We ran PBEsol-1/2 on rock-salt RbCl (on the r2SCAN+rVV10 structure) and found that its calculated minimum vertical gap between the valence and conduction bands is 7.57 eV. Experiment gives it a band gap of 8.3 eV.
We ran rVV10 on Ce<sub>3</sub>Pd<sub>3</sub>Bi<sub>4</sub> (space group I-43d, No. 220) and found that its magnetic moment per atom is 0.00 μB/atom.
When trigonal Te (space group P3121) is calculated with revPBE, the calculated band-gap energy is 0.48 eV. In experiments on it, the band gap is 0.33 eV (298 K).
We ran LAK on D024 TiNi<sub>3</sub> and found that its isotropic shear modulus is 98.3 GPa, its isotropic Young's modulus is 253 GPa, its Poisson's ratio (polycrystalline average) is 0.287, its elastic constant C<sub>11</sub> is 341 GPa, its elastic constant C<sub>12</sub> is 140 GPa and its elastic constant C<sub>13</sub> is 107 GPa.
When beta′-CuZn is calculated with optB88-vdW, the isotropic shear modulus is 28.0 GPa, the isotropic Young's modulus is 77.8 GPa, the Poisson's ratio (polycrystalline average) is 0.387, the elastic constant C<sub>11</sub> is 121 GPa, the elastic constant C<sub>12</sub> is 112 GPa and the elastic constant C<sub>13</sub> is 112 GPa. When it is measured, the shear modulus is 36.9 GPa (298 K, Hill average of single-crystal elastic constants, ultrasonic), the Poisson's ratio is 0.356 (298 K, adiabatic, Hill average of single-crystal elastic constants, ultrasonic), the C11 is 129 GPa (B2, single crystal, 298 K) and the C12 is 109.7 GPa (single crystal). When CuZn (bcc) is measured, the Young's modulus is 98.067 GPa (polycrystal).
When B2 YIr is calculated with vdW-DF3-opt2, the length of lattice vector a is 3.405 Å. Experimentally, YIr (Pm-3m) has a = 3.4 Å.
When CsCuZrS<sub>3</sub> (space group Cmcm, No. 63) is calculated with optB86b-vdW, the volume per atom is 23.5 Å³ per atom.
When Gd<sub>5</sub>Si<sub>3</sub> (space group P6<sub>3</sub>/mcm, No. 193) is calculated with BLYP, the spin magnetic moment μ<sub>S</sub> on the gadolinium atom is 7.06 Bohr magnetons.
When CeTe<sub>3</sub> (space group Cmcm, No. 63) is calculated with revPBE+D3, the spin magnetic moment μ<sub>S</sub> on the cerium atom is 0.66 Bohr magnetons.
When CsYZnSe<sub>3</sub> (space group Cmcm, No. 63) is calculated with HSEsol, the volume per atom is 29.4 Å³ per atom. Experimentally, CsYZnSe3 (Cmcm) has a volume of 29.82 Å³/atom (153 K, diffraction).
We ran mTASK on defect chalcopyrite HgIn<sub>2</sub>Te<sub>4</sub> (on the r2SCAN+rVV10 structure) and found that its calculated minimum vertical gap between the valence and conduction bands is 1.66 eV. In the lab, it shows a band gap of 0.86 eV (defect chalcopyrite (uncertain), 298 K).
When L21 Ni<sub>2</sub>MnGa is calculated with DFT-HSE06, the spin magnetic moment μ<sub>S</sub> on the nickel atom is 1.00 Bohr magnetons and the spin magnetic moment μ<sub>S</sub> on the manganese atom is 4.05 Bohr magnetons. In the lab, Ni2MnGa (Fm-3m) shows an ordered moment of 0.24 μB (L2_1, for Ni, extrapolated to 0 K, polarised neutron scattering) and an ordered moment of 2.74 μB (L2_1, for Mn, extrapolated to 0 K, polarised neutron scattering).
We ran DFT-r2SCAN on zinc-blende ZnSe and found that its bulk modulus B<sub>0</sub> is 66 GPa. Experimentally, it has a bulk modulus of 64.9 GPa (polycrystal, ultrasonic pulse-echo overlap).
When c-In<sub>2</sub>O<sub>3</sub> is calculated with AM05, the elastic constant C<sub>33</sub> is 237 GPa, the elastic constant C<sub>44</sub> is 60.2 GPa and the elastic constant C<sub>66</sub> is 60.2 GPa.
When Cr<sub>7</sub>C<sub>3</sub> (space group Pnma, No. 62) is calculated with rVV10, the spin magnetic moment μ<sub>S</sub> on the chromium atom is 0.00 Bohr magnetons.
We ran vdW-DF2 on Ba<sub>3</sub>V<sub>2</sub>O<sub>8</sub> (space group R-3m, No. 166) and found that its volume per atom is 17.1 Å³ per atom. As measured, it has a volume of 15.70 Å³/atom (diffraction).
When rock-salt TiN (space group Fm-3m, No. 225) is calculated with rVV10, the bulk modulus B<sub>0</sub> is 271 GPa. Experimentally, it has a bulk modulus of 292 GPa.
When sylvanite (AgAuTe<sub>4</sub>) is calculated with r²SCAN0, the bulk modulus B<sub>0</sub> is 32 GPa. In the lab, AgAuTe4 (P2/c) shows a bulk modulus of 41.1 GPa (low-pressure monoclinic P2/c, single crystal, 300 K, high-pressure XRD).
When Co2MnGe (space group Fm-3m) is calculated with BLYP, the spin magnetic moment μ<sub>S</sub> on the cobalt atom is 1.02 Bohr magnetons and the spin magnetic moment μ<sub>S</sub> on the manganese atom is 3.02 Bohr magnetons. Experimentally, it has an ordered moment of 0.93 μB (for Co, XMCD) and an ordered moment of 3.25 μB (for Mn, XMCD).
When tetragonal scheelite BiVO<sub>4</sub> (on the r2SCAN structure) is calculated with LC-ωPBE, the calculated band-gap energy is 8.20 eV.
When Sc<sub>3</sub>CrO<sub>6</sub> (space group R-3, No. 148) is calculated with B3LYP (remark: the highest polar mode's), the zone-centre transverse optical phonon frequency is 630 cm-1.
When ZnWO<sub>4</sub> (space group P2/c, No. 13) is calculated with vdW-DF-cx, the elastic constant C<sub>33</sub> is 285 GPa, the elastic constant C<sub>44</sub> is 68.3 GPa and the elastic constant C<sub>66</sub> is 30.1 GPa.
We ran r²SCANh on CsOH (space group Cmc2<sub>1</sub>, No. 36) and found that its volume per atom is 18.5 Å³ per atom.
When Aurivillius-phase SrBi<sub>2</sub>Nb<sub>2</sub>O<sub>9</sub> (space group Cmc2<sub>1</sub>, No. 36) is calculated with optB88-vdW, the volume per atom is 13.9 Å³ per atom. In experiments on it, the volume is 13.53 Å³/atom (diffraction).